1. Ni$_2$CuSn (R3m): SevenNet-0 (machine-learned potential) volume 13.4 Å³ per atom; vs expt.: Ni2CuSn (Fm-3m): volume = 13.05 Å³/atom (diffraction)
2. BaHfO2 (R3m): SevenNet-0 (machine-learned potential) volume 20.5 Å³ per atom
3. MgZn$_2$O$_3$ (Cmc2$_1$): DFT-PBEsol volume 11.9 Å³ per atom
4. NbMo7 (C2/m): MACE-MPA-0 (machine-learned potential) volume 16.0 Å³ per atom
5. nickel titanium austenite: DFT-PBE volume 13.6 Å³ per atom; vs expt.: TiNi (P21/m): volume = 13.73 Å³/atom (diffraction)
6. ordered W$_{0.5}$Mo$_{0.5}$O$_3$ (Cmm2), at 6 GPa: DFT-PBE volume 13.8 Å³ per atom
7. Mo$_2$Ru$_2$CP$_3$ (P3m1), +0.75% biaxial strain in the (0001) plane: DFT-r2SCAN volume 13.3 Å³ per atom
8. AgCuHgI$_4$ (P222), +2.4% biaxial strain in the (100) plane: GFN1-xTB (tight binding) volume 37.1 Å³ per atom
9. L12 Fe$_3$Ga: DFT-PBE volume 12.3 Å³ per atom; vs expt.: volume = 12.45 Å³/atom (diffraction)
10. ordered NaLiS$_{0.5}$Se$_{0.5}$ (R3m): DFT-PBE volume 21.3 Å³ per atom
11. Li2PdI6 (I4/mmm): vdW-DF-C09 volume 33.9 Å³ per atom
12. YGaTl (P-62m): SevenNet-l3i5 (machine-learned potential) volume 24.1 Å³ per atom
13. ordered Sc$_{0.5}$Ga$_{0.5}$N (I4$_1$/amd): DFT-PBEsol volume 10.4 Å³ per atom
14. In$_2$GaAl$_3$As$_6$ (P3m1): DFT-r2SCAN volume 24.7 Å³ per atom
15. Ge$_2$BiTaO$_6$ (Amm2): DFT-PBEsol volume 15.2 Å³ per atom
16. ReSSe (R3m): PBE+D3(BJ) volume 18.1 Å³ per atom
17. LiNbNCl (P$\bar{6}$m2), at 9 GPa: PET-OMat-S (machine-learned potential) volume 12.2 Å³ per atom
18. Mg$_2$TiGeO$_6$ (R3), -1% biaxial strain in the (0001) plane: DFT (LDA) volume 9.6 Å³ per atom
19. B$_4$Si (R$\bar{3}$m): r²SCAN+SOC volume 9.3 Å³ per atom
20. NaBiSe2 (R3m): MACE-MPA-0 (machine-learned potential) volume 35.3 Å³ per atom
21. In$_2$AuCl$_3$ (P$\bar{3}$m1): DFT-r2SCAN volume 27.8 Å³ per atom
22. Lu2InN3 (Immm): DFT-PBE volume 13.3 Å³ per atom
23. HfZr$_5$N$_6$ (C2/m), +1.5% uniaxial strain along [001]: PET-MAD-S 1.6 (machine-learned potential) volume 12.2 Å³ per atom
24. CoMnFeSn$_2$ (Pbcm): DFT-PBE volume 16.4 Å³ per atom